| Crystal | Space group | Case | Functional | Result | lab value |
|---|---|---|---|---|---|
| LiIrO2 | R-3m | - | HSE06 | calculated direct band gap 3.569 eV; hole conductivity effective mass (directional harmonic mean) 2.595 m0; Hill shear modulus 36.45 GPa; Young's modulus E in the Hill approximation 100.2 GPa; elastic stiffness constant C11 285.3 GPa; elastic stiffness constant C12 140.2 GPa | - |
| BeZn3Te4 | P-43m | under biaxial strain of +3% in the (001) plane | HSE06 | calculated direct band gap 2.396 eV | - |
| InGa3N4 | Pm | - | revPBE0 | calculated direct band gap 2.946 eV | In0.25Ga0.75N (alloy, wurtzite, P63mc): band gap 2.71 eV (film, spectroscopic ellipsometry) |
| Cu2BeSiS3Se | Cm | - | GW (G0W0 from PBEsol) | calculated direct band gap 2.192 eV | - |
| Ca3As2P | P-62m | -1.5% [0001] uniaxial strain | HSE06 | calculated direct band gap 1.536 eV; E_strain 1.801 meV per atom; longitudinal stress in uniaxial tension (+) or compression (−) -1.516 GPa | - |
| CdGa2SiN4 | I-42m | at 10 GPa | HSE06 | calculated direct band gap 3.530 eV | - |
| NiAs-type BaO | P63/mmc | - | GW (G0W0 from HSE06) | calculated direct band gap 4.176 eV | BaO (NaCl type, Fm-3m): smallest direct gap 3.98 eV (single crystal, 2 K, direct gap at X point) |
| InAl2PAs2 | P3m1 | +1% [0001] uniaxial strain | TASK | calculated direct band gap 2.225 eV | - |
| TlTaF6 | R-3m | - | MGGAC | calculated direct band gap 5.566 eV | - |
| CdZn2HgSeTe3 | Cm | under biaxial strain of +1% in the (001) plane | PBEsol | calculated direct band gap 0.286 eV | - |
| metacinnabar (HgS) | - | -0.5% [001] uniaxial strain | HSEsol | calculated direct band gap 0.326 eV; E_strain 0.117 meV per atom; longitudinal stress in uniaxial tension (+) or compression (−) -0.256 GPa | HgS (F-43m): optical gap 0.54 eV (film, absorption edge from transmission and reflection) |
| ZrSi2C3 | Imm2 | under biaxial strain of -1.2% in the (100) plane | HSE06 | calculated direct band gap 1.037 eV; E_strain 5.385 meV per atom; average in-plane stress (σ_xx + σ_yy)/2 (tensile > 0) -5.944 GPa | - |
| BaLi2SiTe3Se | Cm | - | rev-vdW-DF2 | calculated direct band gap 0.869 eV | - |
| BeZnSe2 | R3m | +3% [0001] uniaxial strain, lateral dimensions fixed | r2SCAN | calculated direct band gap 2.605 eV | - |
| H4GeNCl3 | R3 | at 2 GPa | vdW-DF2 | calculated direct band gap 1.887 eV | - |
| LiLa2AgO2Se2 | P-4m2 | - | MGGAC | calculated direct band gap 2.983 eV | - |